Computed values

- cubic PtK₂I₆ (Fm3̄m): HSE06@PBE calculated band gap 1.0 eV; vs experiment: PtK2I6 (P4/mnc): optical gap 1.36 eV (powder)
- orthorhombic SnSe (Cmcm): HSE06@PBE calculated band gap 0.8 eV; vs experiment: SnSe (Pnma): band gap 0.9 eV (approximate)
- PdIr3GeSi (Pmma): r2SCAN calculated band gap 0.0 eV
- hexagonal ordered Hg₀.₅Cd₀.₅S (P6₃mc), +1.5% shear, axes [0001] and [112̄0]: B3PW91 calculated band gap 1.3 eV
- Al2AsSb (P3m1), +2% uniaxial strain along [0001]: HSE06+SOC calculated band gap 0.7 eV
- ZrTi (Pm-3m), on the lattice of ZrRh: LDA calculated band gap 0.0 eV
- monoclinic ordered Ge₀.₅Si₂.₅N₄ (Pm): SCAN calculated band gap 4.6 eV
- orthorhombic Ti₃W₄Ta (Cmmm): PBE calculated band gap 0.0 eV
- tetragonal SnRu₂PbO₆ (P4/mmm): HSE06 calculated band gap 0.0 eV
- rhombohedral SnHfO₄ (R3̄m), under 5 GPa: GLLB-SC calculated band gap 4.5 eV
- tetragonal Ru₃Sr₂BaO₉ (P4/mmm), under biaxial strain of -1% in the (100) plane: PBEsol calculated band gap 0.0 eV
- cubic ordered CaTe₀.₇₅Se₀.₂₅ (Pm3̄m): PBEsol calculated band gap 1.4 eV
- rhombohedral HfMgSc₂O₆ (R3̄), under 3 GPa: HSE06 calculated band gap 6.2 eV
- Ba2H3NS6 (P-62m): PBE calculated band gap 0.6 eV
- cubic VN, with the lattice vectors of VO: PBEsol calculated band gap 0.0 eV; vs experiment: unstrained VN (NaCl type, Fm-3m): band gap 0 eV (a metal, no gap)
- tetragonal TaAlS₄ (I4₁md): PBEsol calculated band gap 0.0 eV
- tetragonal MgCu₃PdV₃ (P4mm): PBEsol calculated band gap 0.0 eV
- rhombohedral Bi₂O₃ (R3̄c), with the lattice vectors of Cr₂O₃: vdW-DF-cx calculated band gap 0.0 eV; vs experiment: unstrained Bi2O3 (α): band gap 2.85 eV (indirect)
- trigonal Al₂GaAs₃ (P3m1), under biaxial strain of -2% in the (112̄0) plane: r2SCAN calculated band gap 1.4 eV
- hexagonal Nb₂Zr₇ (P6̄m2), with the lattice vectors of Ti₇Nb₂: PBEsol calculated band gap 0.0 eV
- cubic CaSe (Fm3̄m): MS2 calculated band gap 2.5 eV; vs experiment: band gap 3.85 eV (NaCl type, single crystal, 2 K, indirect, X conduction band to Γ valence band)
- orthorhombic CrO₃ (Ama2), under biaxial strain of +0.8% in the (010) plane: r2SCAN calculated band gap 2.3 eV; vs experiment: unstrained CrO3 (Ama2): optical gap 2.0 eV
- MgHfO3 (P4mm), on the lattice of MgTiO3: B3LYP calculated band gap 4.0 eV
- orthorhombic TiGe₃O₈ (Immm), with the lattice vectors of SiGe₃O₈: PBEsol calculated band gap 1.9 eV